* (21-31) TlBi2 surface in P6/mmm, no. 191: r2SCAN+rVV10 work function 3.88 eV
* La2MgPdO6 in P2_1/c, no. 14: r²SCAN total magnetic moment per atom 0.00 μB per atom
* Sr3Ni2GeSi3O15 in Cc, no. 9: r²SCAN total magnetic moment per atom 0.05 μB per atom
* Cu5Co6O12 in R3m, no. 160: r2SCAN+U+rVV10 cell volume per atom 9.7 Å³/atom
* galena (PbS) in Fm-3m: r2SCAN+rVV10 formation energy per atom -0.67 eV atom⁻¹; vs lab value: formation enthalpy = -100.4 kJ/mol (298 K)
* (01-12) Mg3Se2S surface in P-3m1, no. 164: r2SCAN+rVV10 ionisation energy 5.37 eV
* ThCuPO in P4/nmm, no. 129: r²SCAN calculated density 9.04 g/cm³, decomposition energy (negative if stable) -47 meV/atom, energy of cohesion 6.20 eV atom⁻¹, N(EF) 0.03 per eV per atom
* Ti6C5O in P4/mmm, no. 123: GGA-PBEsol calculated density 5.11 g/cm³, decomposition energy (negative if stable) 41 meV/atom, N(EF) 0.24 per eV per atom
* (0001) Ho6Ni13Ga3 surface in P-3m1, no. 164, no spin: r²SCAN E_surf 1.47 J m⁻²
* Sr2CoO4 in I4/mmm, no. 139: r²SCAN cell volume per atom 12.8 Å³/atom
* BaZn3(NH2)3ClF4 in P1, no. 1: r²SCAN formation energy per atom -1.41 eV atom⁻¹
* magnesium boronitride (Mg3BN3) in P6_3/mmc, no. 194: r²SCAN shear modulus μ 41 GPa, Young modulus 110 GPa
* (1 1 1) orthorhombic-I titanium(IV) oxide surface: r²SCAN ionisation energy 7.38 eV; vs lab value: TiO2 (anatase, I41/amd): ionisation energy = 7.3 eV (valence band maximum relative to vacuum)
* AcHO in P4/nmm, no. 129: DD-r2SCANH with spin-orbit coupling excess of the smallest direct bandgap over the fundamental bandgap at the DD-r2SCANH level 0.09 eV
* Hf2WO6F2 in Cmm2: HSE calculated band-gap energy 3.58 eV
* K3Ba70(BO3)24P23 in C2/m: r²SCAN formation energy per atom -2.46 eV atom⁻¹
* LiCu3Co6O12 in P-31m, no. 162: r²SCAN ⟨γ⟩_Wulff 0.68 J m⁻², percentage area of the main crystallographic form in the equilibrium habit 60 %, ECS flatness 3.26, elongation of the Wulff polyhedron 1, degree of sphericity of the equilibrium crystal habit 0.72, formation energy of a 5-nanometer particle -1.144 eV atom⁻¹
* SnTa2O6 in P-1, no. 2: HSE calculated band-gap energy 3.77 eV
* FeCo2 in I4/mmm: r²SCAN bulk modulus 200 GPa
* Pu2C3-type dilanthanum tricarbide: r2SCAN, harmonic min ω_opt(Γ) (r2SCAN, < 0 if imaginary) -104 cm^-1, highest zone-centre mode frequency from r²SCAN, neglecting LO–TO splitting 1473 cm^-1, min. cell-doubling phonon freq. (r2SCAN, imaginary as negative) -121 cm^-1, largest imaginary phonon frequency (r2SCAN, given as negative, 0 if none) -121 cm^-1, highest phonon frequency calculated with r2SCAN 1473 cm^-1
* LiCaCuZrF8 in I-4: HSE total magnetic moment per atom 0.00 μB per atom
* PbLu5Y6O18 in P1, no. 1: r²SCAN total magnetic moment per atom 0.00 μB per atom
* BaCa7Nb8F48 in P1, no. 1: r²SCAN (remark: the magnetic order is undecided) maximum local magnetic moment 0.49 Bohr magnetons, Js 0.08 T, FM stabilisation energy against the most favourable competing order 0.0 meV per magnetic atom
* BaMgSi in P4/nmm: GGA-PBEsol total magnetic moment per atom 0.00 μB per atom
* Cr3B2 in P4/mbm: r²SCAN shear modulus μ 217 GPa, Young modulus 504 GPa
* Ta5N6 in P63/mcm: r²SCAN cell volume per atom 11.0 Å³/atom; vs lab value: volume = 10.92 Å³/atom (diffraction)
* ScW3B4 in Amm2, no. 38: GGA-PBEsol bulk modulus 299 GPa
* 2H-CrS2 in P63/mmc: HSE calculated band-gap energy 1.01 eV
* Pb3Zr2TiO9 in P3m1: DD-r2SCANH with spin-orbit coupling calculated band-gap energy 4.14 eV
* (2 1 0) PaCo2Al surface in Fm-3m, no. 225: r²SCAN (remark: perhaps lowered by a distortion) E_surf 1.47 J m⁻²
* Rb15Ag8Tb8CuCl48 in Fmm2: GGA-PBEsol (remark: 4f moments left out) total magnetic moment per atom 0.00 μB per atom
* Nd2Te5 in Cmcm, no. 63: r2SCAN+rVV10 calculated density 7.08 g/cm³, decomposition energy (negative if stable) 1 meV/atom, N(EF) 0.16 per eV per atom